Simulation summary

ZrSe3 [P21/m] by HSE06+D3 → V/N 22.4 Å3/atom [expt.: volume = 23.74 Å³/atom (diffraction)]
hexagonal PdCuSn [P63/mmc] by DFT (r2SCAN) → E_f -0.18 eV atom⁻¹
tetragonal UOs2Si2 [I4/mmm] by DFT-PBE → magnetic moment per atom 0.00 μB/atom
monoclinic NiMn(AsO4)F [C2/c] by a study of an altermagnet's splitting in HSE06 (with r2SCAN+U's k-mesh correction) → average altermagnetic splitting ⟨ΔE⟩ from HSE06 0.086 eV
rhombohedral NaLuF4 [R-3m] by DFT (r2SCAN) → crystal density 5.71 g/cm³, E_coh 5.38 eV atom⁻¹
tavorite LiFe(SO4)F [P-1], start: r²SCAN by G0W0@r2SCAN → r2SCAN+G0W0 band gap 4.91 eV, G0W0/r2SCAN lowest spin-allowed direct bandgap 4.92 eV, exchange splitting of the conduction band minimum from G0W0 on top of r2SCAN 0.00 eV, exchange splitting of the valence band maximum from G₀W₀ on top of r²SCAN 0.00 eV
orthorhombic TmBO3 [Ama2] by DFT (r2SCAN) → V/N 11.3 Å3/atom [expt.: TmBO3 (P63/mcm): volume = 10.88 Å³/atom (diffraction)]
tetragonal Ag3AsS4 [I-42m] by hybrid DFT (HSE06) → V/N 23.1 Å3/atom [expt.: Ag3AsS4 (Pmn21): volume = 22.33 Å³/atom (diffraction)]